Calculated properties

r2SCAN predicts that a Ga9Ge2BiAs6(001) slab [C2] has a γ_surf of 0.7 J m-2. r2SCAN predicts that CsCl-type YIr (remark: the magnetic order is undecided) has a highest magnetic moment on any atom of 0.22 μ_B, a magnetisation μ0M of 0.00 T, a magnitude of the spin polarization at the Fermi level of 0.00 % and a magnetic energy difference ΔE = E_other − EFM (lowest-energy other order) of -3.1 meV per magnetic atom. r2SCAN predicts that sodalite-type Ca4Al6O13 has a self-trapped hole (STH) binding energy of 1.03 eV and a hole polaron level depth (ε_pol − E_VBM) of 2.14 eV. r2SCAN predicts that SrTi2O5 [Pbam] has a volume per atom of 13 Å³/atom. When SrTi2O5 (Cmm2) is measured, the volume is 24.65 Å³/atom (diffraction). r2SCAN predicts that Hf3AsN3 [P-31m] has a net magnetization of 0.0 μB/atom. r2SCAN gives the (331) surface of Ni2CuSi [Fm-3m] (no spin) a WF of 4.7 eV. r2SCAN+rVV10 predicts that Nd2YMgO5Cl [P21/c] has a K0 of 100 GPa. r2SCAN gives CuScTi2S6 [Cm] a shear modulus of elasticity of 31 GPa and an E-modulus of 78 GPa.